Calculated properties

EAM (force field) gives Pd₅Cu (space group P-6m2) a shear modulus (VRH average) of 46.97 GPa, a Young's modulus (Voigt–Reuss–Hill average) of 129.7 GPa, an elastic constant C11 of 263.2 GPa, an elastic constant C12 of 165.4 GPa, an elastic constant C13 of 124.5 GPa and an elastic constant C33 of 271.3 GPa. PBEsol gives InY₂Pd₃ (space group P4/mmm) (remark: without LO-TO splitting) a highest optical phonon frequency at Γ of 177 1/cm. r2SCAN+rVV10 predicts that Ni₂CuIn₄ (space group R-3m) has a ΔH_f of -0.06 eV atom⁻¹. As measured, unstrained Ba2ZnS3 (Pnma) has a volume of 26.74 Å³/atom (diffraction). PET-OMat-S+D3(BJ) (machine-learned potential) predicts that Ba₂ZnS₃ (space group Pnma) (under biaxial strain of -0.8% in the (001) plane) has a volume of 26.2 Å³/atom. PBEsol+DMFT gives RhPtAl₂ (space group Fm-3m) a largest screened d-shell local moment in the paramagnetic phase of 0.125 Bohr magnetons, a maximum equal-time d-shell moment of 1.107 Bohr magnetons and an effective mass enhancement of 1.088. PET-OMAD-S (machine-learned potential) gives cherepanovite (rhodium monoarsenide) (+1.6% axial strain along [001] at fixed cross-section) a strain energy per atom of 2.753 meV per atom and a σ_uniaxial (tensile > 0) of 3.541 GPa. LDA gives AlAsS2 (space group P2/c) a N(E) within ~0.2 eV of E_F of 0.160 states/eV per atom. r2SCAN predicts that Ca₆VSO₇ (space group F-43m) has a spin polarisation near the Fermi level of 100 % and a largest single-site spin moment (m_max) of 0.938 Bohr magnetons. DD-r2SCANH predicts that Al₃N₂As (space group Cmc2₁) (+2.25% biaxial strain in (001), no Poisson relaxation) has a calculated E_g^dir of 3.217 eV. N12 predicts that BaMgAg2As2O8 (space group P-3) has a shear modulus (VRH average) of 38.31 GPa, a Young's modulus (Voigt–Reuss–Hill average) of 100.7 GPa, an elastic constant C11 of 160.3 GPa, an elastic constant C12 of 82.43 GPa and an elastic constant C13 of 50.49 GPa. r2SCAN gives W₃NbSi₈ (space group Cmmm) a mass density of 8.782 g/cm^3, a mean nearest-neighbour distance of 2.617 Å, an a-axis length of 6.448 Å, a b-axis lattice constant of 15.80 Å, a cell length c of 3.227 Å and an average distance from the Nb site to its 10 nearest neighbors of 2.649 Å. revTPSS gives Mg₂Au₃Ag₄ (space group C2/m) (under 10 GPa pressure) a N(E) within ~0.2 eV of E_F of 0.231 states/eV per atom. PBEsol gives ordered Sr₀.₅Ca₀.₅F₂ (space group P4/mmm) (under biaxial strain of -2% in the (001) plane) a harmonic average of the effective mass of holes over crystal directions of 2.194 m_0, a strain energy per atom of 5.902 meV per atom and an average in-plane stress (tensile positive) of -3.314 GPa. PBEsol+DMFT predicts that hexagonal barium titanium selenide has a largest screened d-shell local moment in the paramagnetic phase of 0.065 Bohr magnetons, a maximum equal-time d-shell moment of 1.469 Bohr magnetons and an effective mass enhancement of 1.054. r2SCAN+D3(BJ) gives SnPtS₂Te₂ (space group P2/m) (same cell size and shape as TiPtS₂Te₂) a mean nearest-neighbour distance of 2.499 Å and an average distance from the Sn site to its 4 nearest neighbors of 2.542 Å. r2SCAN predicts that Pb₃CdSe₄ (space group I4/mmm) (remark: doubtful: the gap is so narrow that the bands may be inverted) has a m_e* of 0.26 m_0. r2SCAN gives Cd₂BiPS₆ (space group Cmc2₁) a m_e* of 0.61 m_0. SOGGA gives Mn₃Ge (space group P6₃/mmc) a volume of 11.4 Å³/atom. r2SCAN gives TiTaO₄ (space group P2₁/c) a net magnetic moment μ of 0.17 μB per atom. In experiments on unstrained VPt3 (TiAl3 type (DO22), I4/mmm), a = 3.86 Å. r2SCAN gives D022 VPt₃ (space group I4/mmm) (-1% uniaxial deformation along [001]) an a-axis length of 3.877 Å, a cell length c of 7.832 Å, a mass density of 17.94 g/cm^3, a mean nearest-neighbour distance of 2.742 Å, a shortest Pt–X distance (X in the first shell) of 2.742 Å and a d_max from Pt to its first coordination shell of 2.755 Å. WC predicts that MgCd₅Se₃Te₃ (space group Pm) has a calculated band-gap energy of 0.54 eV. AM05 predicts that CuAg₃Hg₂Si₂S₈ (space group P1) (under 0.5 GPa pressure) has a harmonic average of the effective mass of holes over crystal directions of 0.746 m_0. MACE-MPA-0 (machine-learned potential) predicts that YInOSe₂ (space group P4/nmm) has a ΔH_f of -1.82 eV atom⁻¹. PET-OMat-S (machine-learned potential) gives LaYNi₄Ga₂ (space group P-6m2) a compression modulus of 87 GPa. r2SCAN gives GaB2NP2 (space group P3m1) a volume of 11.8 Å³/atom. LDA predicts that Cd₂Ta₃O₈ (space group C2/m) (same cell size and shape as Mg₂Ta₃O₈) has a N(E) within ~0.4 eV of E_F of 0.291 states/eV per atom. PBEsol gives Bi₂SiN₂O₂ (space group P-3m1) a m_e* of 0.58 m_0. r2SCAN gives KNi₂Sb₂P₂ (space group Immm) an a-axis length of 6.297 Å, a b-axis lattice constant of 6.876 Å, a cell length c of 7.218 Å, a mass density of 4.909 g/cm^3, a mean nearest-neighbour distance of 2.462 Å and a shortest Sb–X distance (X in the first shell) of 2.508 Å. OFR2 predicts that alpha-oxygen (C2/m starting geometry) has a largest single-site spin moment (m_max) of 0.809 Bohr magnetons. PBEsol gives CsTiS₂ (space group R3m) a ΔH_f of -1.36 eV atom⁻¹. PBEsol gives Cd₃SbBr₃ (space group Pm) (remark: without LO-TO splitting) a highest optical phonon frequency at Γ of 204 1/cm. r2SCAN gives Ge₃O₄ (space group Pbam) a volume of 13.0 Å³/atom.